First-principles data

With DFT (LDA), we obtain for a neutral Mn vacancy in MnSe (R-3m) (28-atom cell) (remark: doubtful: the moment doesn't fit the electron count, so bands are partly filled on this k-mesh) a total magnetic moment per cell of 4.118 μ_B and a maximum site-projected spin moment of 4.395 μ_B.
With WC, we obtain for a Bi(Ni) center in Ni2SiO4 (dinickel orthosilicate) (#227) (1 out of 8) a theoretical largest energy gap near the Fermi level of 0.544 eV and a theoretical energy separation between the highest filled and lowest empty states of 0.000 eV.
Calculations on SnSi3CGe3 (#8) with DFT-PBEsol (remark: doubtful) yield a G_Hill of 58.10 GPa, a Young's modulus E in the Hill approximation of 143.1 GPa, a Poisson's ratio (Voigt–Reuss–Hill average) of 0.231, a H_V (empirical estimate) of 8.773 GPa, a polycrystalline longitudinal sound velocity of 6.034 km s⁻¹ and a polycrystalline transverse sound velocity of 3.568 km s⁻¹.
With DFT-PBE, we obtain for the AlBAsSb (11-20) surface (#160) (7.8-Å-thick slab) a VBM depth below vacuum of 4.7 eV.
Calculations on In3Al2P2As3 (#8) with DFT-PBEsol (remark: without LO-TO splitting) yield a top zone-centre optical mode of 412 1/cm.
With DFT-PBEsol, we obtain for the WMoGeSi3 (0 1 0) surface (#38) (6.9-Å-thick slab) a vacuum work function of 4.4 eV.
With DFT-PBE, we obtain for HfW3O8 (#1) a density of states within about 0.4 eV of the Fermi energy of 0.418 states/eV per atom.
With DFT-PBE, we obtain for Hf2SnSiO8 (I-4m2) a ρ of 7.183 g/cm³, a mean nearest-neighbour distance of 1.852 angstrom, an a of 6.747 angstrom, a unit-cell edge length c of 6.417 angstrom, an average distance from Si to its 4 nearest neighbors of 1.659 angstrom and an average distance from Sn to its 4 nearest neighbors of 1.932 angstrom.
With optB86b-vdW, we obtain for the (1 0 0) face of IrO2 (iridium(IV) oxide) (#136) (17.9-Å-thick slab) (remark: doubtful: it includes the strain energy of another functional's geometry) a specific surface energy of 2.4 J/m^2.
Calculations on the LuBa2Cu3O6 (1 0 1) surface (#123) (7.2-Å-thick slab) with r2SCAN+D4 yield a density of states within about 0.2 eV of the Fermi energy of 0.404 states/eV per atom.
Calculations on a sheet of PbSe (lead monoselenide) (#63) (1 layer thick) with DFT-PBE yield an electron affinity χ of 3.1 eV. In the lab, PbSe (Fm-3m) shows an electron affinity of 4.2 eV.
With DFT-PBEsol, we obtain for the CdHgSTe (11-20) surface (#160) (6.6-Å-thick slab) a specific surface energy of 0.2 J/m^2.
Calculations on the CaMgGe (1 1 0) surface (#216) (9.6-Å-thick slab) with DFT-r2SCAN yield a VBM depth below vacuum of 3.7 eV.
With MACE-MPA-0 (machine-learned potential), we obtain for the (0001) surface of rhombohedral Bi (R-3m) (15.5 Å film) a specific surface energy of 0.2 J/m^2. In experiments on Bi (phase not stated), the mean surface energy is 0.501 J/m² (509 to 518 K).
Calculations on a (100) film of TiSi (titanium monosilicide) (around 11 Å in thickness) with DFT-PBEsol yield a vacuum work function of 3.9 eV.
With vdW-DF-cx, we obtain for a sheet of Sb2Se2Te (#160) (1 layer thick) (remark: doubtful) an electron affinity χ of 4.9 eV.
With DFT-r2SCAN, we obtain for the (11-20) surface of FeCoNi (P3m1) (4.9 Å film) a density of states within about 0.2 eV of the Fermi energy of 0.848 states/eV per atom, a near-E_F spin polarization of -67.15 % and a maximum site-projected spin moment of 3.139 μ_B.
With rev-vdW-DF2, we obtain for a V(W) (q = 0) center in TaWTe4 (#187) (simulation box of 24 atoms) a mean radial shift ⟨Δr⟩ of the defect's first neighbours (negative if inward) of -0.064 angstrom and a maximum change in position of a host atom of 0.154 angstrom.
Calculations on the Al3NP2 (11-20) surface (#156) (7.2-Å-thick slab) with PBE+D2 (remark: doubtful: it includes the strain energy of another functional's geometry) yield a specific surface energy of 0.7 J/m^2.
With DFT-PBEsol, we obtain for the (001) surface of TiGe2O6 (C2) (17.3 Å film) a theoretical direct band gap of 3.651 eV.
With DFT-PBEsol, we obtain for Sr4MgZnN4 (#65) (remark: doubtful: it relaxed to a cell whose proportions differ from the given one's by over 8%) a G_Hill of 34.68 GPa, a Young's modulus E in the Hill approximation of 89.18 GPa, a frequency of the highest optical mode at Γ in the computed cell of 682.5 1/cm, a formation energy referenced to the I4/mmm phases of Sr2ZnN2 and Sr2MgN2 of 7.580 meV atom⁻¹, a Poisson's ratio (Voigt–Reuss–Hill average) of 0.286 and a polycrystalline longitudinal sound velocity of 5.185 km s⁻¹.
With DFT-PBE, we obtain for SrHfZn4Sb4 (P2/m) a density of states within about 0.4 eV of the Fermi energy of 0.370 states/eV per atom.
With DFT-PBEsol, we obtain for the (1 1 1) face of cubic rubidium hexaiodoplatinate(IV) (6.4-Å-thick slab) a VBM depth below vacuum of 5.5 eV.
Calculations on the (11-20) surface of Ti2AlN (P63/mmc) (7.4 Å film) with DFT-PBEsol yield a density of states within about 0.2 eV of the Fermi energy of 0.642 states/eV per atom.
With DFT-PBEsol, we obtain for orthorhombic strontium zirconium trioxide (#62) a V/N of 14 Å³ per atom. In the lab, SrZrO3 (Pnma) shows a volume of 13.79 Å³/atom (diffraction).
Calculations on the NbMo (0 1 0) surface (#65) (6.9-Å-thick slab) with DFT-PBE yield a vacuum work function of 4.6 eV.
Calculations on the (0 1 0) face of LiTaO3 (lithium metatantalate) (#63) (11.3-Å-thick slab) with DFT-PBEsol yield a vacuum work function of 5.4 eV.
Calculations on a V(O) (q = 0) center in LiScO2 (lithium scandium oxide) (#141) (simulation box of 32 atoms) with DFT-PBEsol yield a mean radial shift ⟨Δr⟩ of the defect's first neighbours (negative if inward) of 0.041 angstrom and a maximum change in position of a host atom of 0.104 angstrom.
With DFT-PBE, we obtain for a Cd(Ga) center (site 3 of 6) in Ga3P2Sb (#156) (x_Cd = 5.56%) an a of 4.035 angstrom, a unit-cell edge length c of 20.30 angstrom, a mean distance between the dopant and its 4 nearest neighbours of 2.579 angstrom and a ΔV/V (per-atom volumes) of 0.568 %.
Calculations on the (110) surface of stishovite (SiO2) (P42/mnm) (5.9 Å film) with DFT-PBE yield a VBM depth below vacuum of 8.0 eV. Experimentally, SiO2 (amorphous) has an ionisation energy of 9.4 eV.
With SevenNet-0 (machine-learned potential), we obtain for the Hf2ZrC3 (10-10) surface (#164) (8.5-Å-thick slab) a specific surface energy of 3.6 J/m^2.
With DFT (LDA), we obtain for In2GaAl3As6 (#12) a density of states within about 0.4 eV of the Fermi energy of 0.355 states/eV per atom.